{"compound": "Ga2Al4AsSb5", "space_group": "P3m1", "system": "neutral aluminum monovacancy (site 2 of 4), 36 atoms per supercell", "method": "TASK", "remark": "doubtful", "net μ_spin per cell [μ_B]": 1.006}
{"compound": "La2Zn4SnGe3", "space_group": "P-4m2", "method": "HSE12s", "DOS near E_F (about ±0.4 eV) [states/eV per atom]": 0.322}
{"compound": "ZrTiNi2Ge2", "space_group": "R3m", "system": "(11-20) surface, 6.0 Å film", "method": "DFT-r2SCAN", "γ_surf [J m-2]": 2.30}
{"compound": "MgLa2", "space_group": "Cmcm", "method": "PET-OMat-S (machine-learned potential)", "average volume per atom [A^3/atom]": 33.6}
{"compound": "pyrite-type SnO2", "space_group": "Pa-3", "system": "molybdenum incorporated on the tin sublattice, x_Mo = 6.25%", "method": "DD-RSH-CAM", "remark": "doubtful", "calculated largest gap near E_F [eV]": 2.006, "observed": "undoped SnO2 (phase not stated): band gap = 3.6 eV (macroscopic bulk)"}
{"compound": "Ca2Ta2Ni11Pd", "space_group": "I4/mmm", "method": "DFT-r2SCAN", "formation energy per atom [eV per atom]": -0.09}
{"compound": "YScInAl", "space_group": "F-43m", "system": "(110) surface, 7.5 Å film", "method": "v2-sregTM", "DOS near E_F (about ±0.2 eV) [states/eV per atom]": 1.080}
{"compound": "MnFe3Ni", "space_group": "R3m", "system": "(11-20) surface, 4.8 Å film", "method": "DFT-r2SCAN", "remark": "doubtful: it includes the strain energy of another functional's geometry", "γ_surf [J m-2]": 1.60}
{"compound": "IrNiGe2", "space_group": "Pmc21", "system": "(110) surface, 9.1 Å thick film", "method": "DFT-r2SCAN", "γ_surf [J m-2]": 1.46}
{"compound": "ScZr5Zn4", "space_group": "P4/mmm", "method": "DFT-HSE06", "remark": "doubtful: it includes the strain energy of another functional's geometry", "formation energy per atom [eV per atom]": -0.21}
{"compound": "Pd3Ag", "space_group": "Cmmm", "system": "Zn substituting for Pd (next to 4 Ag and 8 Pd), 1 in 27", "method": "DFT-HSE06", "DOS near E_F (about ±0.4 eV) [states/eV per atom]": 0.655}
{"compound": "BaCuAs", "space_group": "I41md", "system": "(110) surface, 9.4 Å thick film", "method": "HISS", "ionisation energy [eV]": 3.79}
{"compound": "Mg4AgIn5", "system": "(110) film, about 9 Å thick, with Sn for the outermost In", "method": "DFT-r2SCAN", "work function Φ [eV]": 3.96}
{"compound": "L12 Fe3Ge", "method": "r2SCAN+rVV10", "DOS near E_F (about ±0.4 eV) [states/eV per atom]": 0.497, "maximum site-projected spin moment [μ_B]": 2.709, "observed": "ordered moment = 2.2 μB (for Fe, by magnetisation measurements)"}
{"compound": "mitrofanovite Pt3Te4", "system": "iron incorporated on the platinum sublattice (next to 3 Pt and 3 Te), 1-in-12 replacement", "method": "DFT-HSE06", "net μ_spin per cell [μ_B]": 3.047, "maximum site-projected spin moment [μ_B]": 3.328}
{"compound": "MgSc2Ge2", "space_group": "P4/mbm", "system": "(100) surface, 13.9 Å thick film", "method": "DFT-r2SCAN", "DOS near E_F (about ±0.2 eV) [states/eV per atom]": 0.349}